First-principles data

| Crystal | Symmetry | System | Method | Remark | Result | observed |
|---|---|---|---|---|---|---|
| tetragonal SnRh6W | P4/mmm, no. 123 | (112) slab | DFT (r2SCAN) | - | vacuum work function 4.84 eV | - |
| orthorhombic AuY2Si3 | Fmmm, no. 69 | - | DFT (r2SCAN) | - | shear modulus 66 GPa; tensile modulus 165 GPa | - |
| orthorhombic HfSr2O4 | Pbam, no. 55 | - | DFT (r2SCAN) | - | largest eigenvalue of κ_lat (r2SCAN, phonon BTE, T = 300 K) 10.48 W/(m K) | - |
| cubic Al2V3C | P4_132, no. 213 | - | anisotropic Eliashberg theory in r2SCAN | - | r2SCAN superconducting critical temperature from the anisotropic Eliashberg equations with any spin–orbit coupling (SOC) correction applied 0.5 K | - |
| tetragonal CrNb2B2 | P4/mbm, no. 127 | - | DFT (r2SCAN) | the magnetic order is undecided | maximum atomic magnetic moment μ_max 0.34 Bohr magnetons; net magnetization 0.03 T; unsigned degree of spin polarisation at E_F 35 %; FM stabilisation energy against the most favourable competing order 2 meV per magnetic atom | - |
| orthorhombic MgCu2SiSe4 | Pmn2_1, no. 31 | - | r2SCAN+rVV10 | - | cell volume per atom 21.7 Å³ per atom | volume 21.98 Å³/atom (293 K, diffraction) |
| tetragonal Zr3Ba8Sb4O24 | I4/mmm, no. 139 | - | hybrid DFT (HSE06) | - | net spin moment 0.00 μ_B/atom | - |
| monoclinic AlCu2Se3 | Cc, no. 9 | - | hybrid DFT (HSE06) | - | cell volume per atom 21.5 Å³ per atom | - |
| trigonal Mn3Si2Se6 | P-31c, no. 163 | - | DFT (r2SCAN) | - | ΔH_f -0.72 eV/atom | - |
| LiAlSe2 | Pna21 | - | DFT (r2SCAN) | - | crystal density 3.42 g/cm^3; energy above the convex hull of competing phases -101 meV/atom; energy of cohesion 3.82 eV/atom | - |
| monoclinic AlSrF5 | P2_1/c, no. 14 | - | r2SCAN+rVV10 | - | cell volume per atom 12.4 Å³ per atom | volume 12.76 Å³/atom (295 K, diffraction) |
| CsHg3Bi | I4mm | (100) surface | r2SCAN+rVV10 | - | vacuum work function 3.29 eV | - |